{"formula": "NbTa2V3C6", "sg": "P-6", "xc": "PET-OMAD-S (machine-learned potential)", "ΔH_f [eV per atom]": -0.1}
{"formula": "stishovite (silica)", "xc": "r2SCAN meta-GGA", "remark": "doubtful: it includes the strain energy of another functional's geometry", "ΔH_f [eV per atom]": -2.8, "observed": "formation enthalpy = -874.4 kJ/mol (stishovite, 298 K)"}
{"formula": "ordered CdSe0.75Te0.25", "sg": "Pmm2", "xc": "AM05", "ΔH_f [eV per atom]": -0.5}
{"formula": "InAlO3", "sg": "R3c", "xc": "PBE+D3(BJ)", "remark": "doubtful: it includes the strain energy of another functional's geometry", "ΔH_f [eV per atom]": -2.3}
{"formula": "La3YO4I4", "sg": "I4mm", "xc": "vdW-DF-cx", "ΔH_f [eV per atom]": -3.1}
{"formula": "Be2LaYO5", "sg": "Cc", "xc": "revTPSS", "remark": "doubtful: it includes the strain energy of another functional's geometry", "ΔH_f [eV per atom]": -3.1}
{"formula": "HfTiO4", "sg": "I-4m2", "xc": "DFT (PBEsol)", "ΔH_f [eV per atom]": -3.4, "observed": "HfTiO4 (orthorhombic alpha-PbO2 type, disordered, Pbcn): formation enthalpy = -2034 kJ/mol (powder, 298 K, oxide-melt solution calorimetry with tabulated oxide enthalpies)"}
{"formula": "luzonite-type In0.25Ga0.75P", "xc": "PET-MAD-S 1.6+D3(BJ) (machine-learned potential)", "ΔH_f [eV per atom]": -0.5}
{"formula": "ordered HfTa0.5Nb0.5Se4", "case": "two-dimensional crystal", "xc": "MS2", "remark": "doubtful: it includes the strain energy of another functional's geometry", "ΔH_f [eV per atom]": -1.0}
{"formula": "SrO10", "sg": "P4/mcc", "xc": "PBE+D3(BJ)", "ΔH_f [eV per atom]": -0.5}
{"formula": "Sr2Ni2SiGe", "sg": "Pmm2", "xc": "DFT (PBE)", "remark": "doubtful: it includes the strain energy of another functional's geometry", "ΔH_f [eV per atom]": -0.4}
{"formula": "PtRh3", "sg": "Pm-3m", "xc": "DFT (PBEsol)", "ΔH_f [eV per atom]": 0.0}
{"formula": "ordered Hf0.25Zr0.5Ti0.25O2", "sg": "Cmm2", "xc": "DFT (PBE)", "ΔH_f [eV per atom]": -3.3}
{"formula": "ordered Al0.625Ga0.375As0.5Sb0.5", "sg": "Pm", "xc": "DFT (PBEsol)", "ΔH_f [eV per atom]": -0.2}
{"formula": "HgSc3NaSbAs3", "sg": "R3m", "xc": "DFT (PBE)", "ΔH_f [eV per atom]": -0.5}
{"formula": "ZrMoS4", "sg": "Pmmn", "xc": "DFT-LDA", "remark": "doubtful: it includes the strain energy of another functional's geometry", "ΔH_f [eV per atom]": -1.2}
{"formula": "Sn2Mg2As3", "sg": "R3m", "xc": "DFT (PBE)", "ΔH_f [eV per atom]": -0.2}
{"formula": "vacancy-ordered double perovskite Rb2TeBr6", "sg": "Fm-3m", "xc": "DFT (PBE)", "ΔH_f [eV per atom]": -1.2}
{"formula": "BiSbSeTe2", "sg": "R3m", "case": "two-dimensional crystal, 1-layer slab", "xc": "MACE-MPA-0+D3(BJ) (machine-learned potential)", "ΔH_f [eV per atom]": -0.2}
{"formula": "BiSb3S6", "sg": "Cm", "xc": "rev-vdW-DF2", "ΔH_f [eV per atom]": -0.4}
{"formula": "LuTaO4", "sg": "P2/c", "xc": "DFT (PBE)", "ΔH_f [eV per atom]": -3.3}
{"formula": "ordered Sc0.5Al0.5N", "sg": "Cm", "xc": "PET-OMAD-S (machine-learned potential)", "ΔH_f [eV per atom]": -1.6}
{"formula": "ordered NaSbSe1.75S0.25", "sg": "R3m", "xc": "BLYP", "remark": "doubtful: it includes the strain energy of another functional's geometry", "ΔH_f [eV per atom]": -0.6}
{"formula": "NiIrRuPdSi8", "sg": "P2/m", "xc": "LAK", "remark": "doubtful: it includes the strain energy of another functional's geometry", "ΔH_f [eV per atom]": -0.2}